Computed values

EAM (force field) gives FeCoPt2 (Pmmm) a volume of 12.8 Å³/atom.

r²SCAN predicts that AgAu4In (C2) has a volume of 18.1 Å³/atom.

GGA-PBEsol gives Sc2Mn2Ga2C (C2/m) a volume of 14.1 Å³/atom.

r²SCAN gives Zr2AuAg (P4mm) a volume of 19.9 Å³/atom.

r²SCAN+D3(BJ)-ATM gives La3Pd2Ag (R-3c) a volume of 28.2 Å³/atom.

GGA-PBEsol predicts that Ru2RhAl3 (P-3m1) has a volume of 13.1 Å³/atom.

r²SCAN gives Cd2TaNbO7 (Cm) a volume of 15.5 Å³/atom.

rVV10 gives ditin trioxide (C2/m) a volume of 16.1 Å³/atom.

When Ag2HgSI2 (Cmc21) is measured, the volume is 30.60 Å³/atom (diffraction). r²SCAN+rVV10 gives Ag2HgSI2 (Cmc2_1) a volume of 30.7 Å³/atom.

PET-OMat-S (machine-learned potential) gives Ag2In2STe2Se (C2) a volume of 30.8 Å³/atom.

rev-vdW-DF2 predicts that ZrSn3S8 (Cm) has a volume of 23.1 Å³/atom.

r²SCAN predicts that Ta3NbS8 (Immm) has a volume of 20.2 Å³/atom.

r²SCAN gives CoTi2Si2 (P4/mbm) a volume of 13.6 Å³/atom.

SevenNet-l3i5 (machine-learned potential) gives Sr6Sn2O (P-3m1) a volume of 32.2 Å³/atom.

GGA-PBEsol gives Pd6SnTe2 (I4mm) a volume of 18.4 Å³/atom.

In the lab, BaMgF4 (Cmc21) shows a volume of 14.53 Å³/atom (250 K, diffraction). PET-MAD-S 1.6 (machine-learned potential) gives barium magnesium tetrafluoride (Cmc2_1) a volume of 14.4 Å³/atom.

r²SCAN predicts that LaZnGa3 (I-4m2) has a volume of 19.8 Å³/atom.

PET-MAD-S 1.6 (machine-learned potential) predicts that ordered Ba5As0.5P2.5 (Amm2) has a volume of 35.7 Å³/atom.

Experiment gives CsVCl3 (P63/mmc) a volume of 27.28 Å³/atom (diffraction). HSE gives hexagonal perovskite cesium trichlorovanadate(II) (remark: not the ground state) a volume of 29.4 Å³/atom.

GGA-PBEsol predicts that Cd2SPo (I-42d) has a volume of 30.3 Å³/atom.

r²SCAN-L predicts that Yb2PdIr3 (R-3m) has a volume of 17.8 Å³/atom.

rev-vdW-DF2 predicts that Hf3SSe5 (Cm) has a volume of 24.4 Å³/atom.

r²SCAN predicts that LiCuIn4P2S4 (Pmn2_1) has a volume of 23.1 Å³/atom.

PET-OMat-S (machine-learned potential) predicts that Sc4Au2AgGa (R-3m) has a volume of 19.8 Å³/atom.